Simulation summary

compound & space group & theory & volume [Å³/atom] & experiment \\
\hline
trimanganese tetraoxide (Mn$_3$O$_4$) & #43 & DFT-PBEsol & 11 & Mn3O4 (I41/amd): volume = 11.25 Å³/atom (295 K, diffraction) \\
CaPtZnGa & R3m & PET-OMAD-S (machine-learned potential) & 20 & - \\
CsKZnSe2 & P-4m2 & MACE-MPA-0 (machine-learned potential) & 34 & - \\
Zr$_2$LaNaO$_6$ & #44 & MACE-MPA-0+D3(BJ) (machine-learned potential) & 14 & - \\